Computed values

Formula & Symmetry & Functional & Result & experiment \\
\hline
MnFePtNi & Pmmm & PBE & density 11.54 g/cm³; mean distance to the nearest neighbour 2.629 Å; lattice constant a 3.655 Å; lattice constant b 3.780 Å; lattice constant c 3.798 Å; mean distance from the Fe site to its 12 nearest neighbours 2.648 Å & - \\
rock-salt HfN & Fm-3m & optB88-vdW & volume 11.5 Å³ per atom & volume 11.53 Å³/atom (diffraction) \\